First-principles data

Calculations on K3GdF6 [P21/c, #14] with vdW-DF-cx yield a spin moment per Gd atom of 6.78 μ_B.

Calculations on β-sulfate of potash with PBE yield a mean atomic volume of 16 Å³/atom. Measurements on it find a volume of 15.17 Å³/atom (50 K, diffraction).

Calculations on copper iron selenide (CuFeSe2) [P-42m, #111] with vdW-DF3-opt2 yield a spin moment per Fe atom of 2.63 μ_B.

With r2SCAN+D3, we obtain for cubic Laves phase ScIr2 a length of lattice vector a of 7.330 Å. When it is measured, a = 7.348 Å (C15).